With r2SCAN+rVV10, we obtain for MoGaAg₁₁As₃Se₁₆ (space group Pm, #6) a total magnetic moment per atom of 0.0 μB per atom.
With DFT-r2SCAN, we obtain for iron telluride (Fe₅Te₄) (space group P4mm, #99) a calculated density of 6.38 g/cm³, an energy above the convex hull of competing phases of 31 meV/atom, a cohesive energy of 3.69 eV/atom and a N(E_F) of 0.39 per eV per atom.
Calculations on calcium cobalt nickel silicide (Ca₂CoNi₃Si₄) (space group P4̄m2, #115) with DFT-r2SCAN (remark: the magnetic order is undecided) yield a total magnetic moment per atom of 0.1 μB per atom.
Calculations on ThAl₂La₆BaN₆ (space group Amm2, #38) with DFT-r2SCAN yield a γ (most stable face and termination) of 0.71 J m-2 and an electron work function for the energetically most favorable surface orientation and termination of 2.00 eV.
With r2SCANh, we obtain for Al₁₆Ag₁₆GeSe₂₃S₈ (space group P2, #3) a mean atomic volume of 24 A^3/atom.
Calculations on IrPt₄Cu₉Ga₂ intermetallic (space group Cmmm, #65) with r2SCAN+rVV10 yield a mean atomic volume of 13 A^3/atom.
Calculations on lithium manganese oxide (Li₈Mn₁₃O₃₂) (space group R32, #155) with DFT-r2SCAN yield a mean atomic volume of 10 A^3/atom.
Calculations on a (001) slab of BiAs₂P₇ (space group P2₁/c, #14) with DFT-r2SCAN yield a surface energy γ of 0.1 J m-2.
Calculations on MoBiCaNaO₆ (space group Pna2₁, #33) with DFT-r2SCAN yield an energy gain on self-trapping of an excess electron of 1.04 eV, an electron polaron level depth (E_CBM − ε_pol) of 2.21 eV and an electron self-trapping energy at a metal or metalloid site of 1.04 eV.
With r2SCAN+U, we obtain for NiBeP₂O₇ (space group C2, #5) a total magnetic moment per atom of 0.0 μB per atom.
With r2SCAN+rVV10, we obtain for BAsO3 (space group R3) an interlayer sliding barrier of 6.61 meV/Å^2 and an interlayer sliding barrier (at the harder gap if there are two) of 6.61 meV/Å^2.
With DFT-r2SCAN, we obtain for Ti₉Hf₆KRbC₁₂O₆ (space group P6̄c2, #188) a mean atomic volume of 12 A^3/atom.
Calculations on MnLi₃₁O₈SeCl₁₅ (space group P4mm, #99) with PBE0 yield a mean atomic volume of 13 A^3/atom.
Calculations on indium zirconium nitride (In₂Zr₉N₉) (space group I4/mmm, #139) (NSP calculation) with DFT-r2SCAN yield a calculated density of 6.98 g/cm³, a cohesive energy of 6.64 eV/atom and a N(E_F) of 0.312 per eV per atom.
In the lab, CrTaO4 (alloy, P42/mnm) shows a band gap of 2.82 eV (UV-vis diffuse reflectance). Calculations on chromium tantalum oxide (CrTaO₄) (space group I4₁md, #109) with DFT-HSE06 yield a calculated E_g^dir of 4.06 eV, a calculated density of 7.59 g/cm³ and an energy above the convex hull of competing phases of -17 meV/atom.
With r2SCAN+rVV10, we obtain for the (010) surface of CdBeTe2 (space group Pca21) a surface energy γ of 0.4 J m-2.
Calculations on Pd₂Dy₂O₇ pyrochlore with DFT-r2SCAN yield a mean atomic volume of 12 A^3/atom.
With DFT-r2SCAN, we obtain for a (112) slab of scandium oxide (Sc₂O₃) (space group Pna2₁, #33) a surface energy γ of 1.4 J m-2.
With DFT-r2SCAN, we obtain for the (001) surface of In2Mo5O10 (space group P-1) (remark: on (001), next to In and O) a r2SCAN E_act for surface dissociation of H₂ (gas-phase initial state) of 1.63 eV, a r2SCAN E_act for H₂_ads dissociation of 1.71 eV and a H₂ dissociation TS energy (r2SCAN) of 1.63 eV.
With DFT-HSE06, we obtain for sodium silver aluminum fluoride (NaAg₂Al₃F₁₂) (space group Cmcm, #63) a formation enthalpy of -3.1 eV/atom.
Calculations on MgCoGa intermetallic (space group P4/nmm, #129) with DFT-r2SCAN yield a calculated density of 5.69 g/cm³, an energy above the convex hull of competing phases of 173 meV/atom, a cohesive energy of 3.12 eV/atom and a N(E_F) of 0.40 per eV per atom.
With r2SCAN+rVV10, we obtain for holmium erbium iron boride (HoErFeB₆) (space group Pbam, #55) a calculated density of 8.36 g/cm³ and a N(E_F) of 0.123 per eV per atom.
With the study of a defect (r2SCAN, against HSE06's band edges, with one trapped carrier's self-interaction removed), we obtain for Li on Mg's site in CsLaMgTe2S (space group Cmc21) a defect formation energy E_f (E_F at midgap, most favorable chemical potentials) of -0.26 eV.
With a hydrogen-like model (on r2SCAN's band mass), we obtain for a Cu interstitial (Cuᵢ) in Al₂BeSiN₄ (space group I4̄2m, #121) (remark: a hydrogen-like estimate) a donor CTL below the CB minimum of 0.07 eV.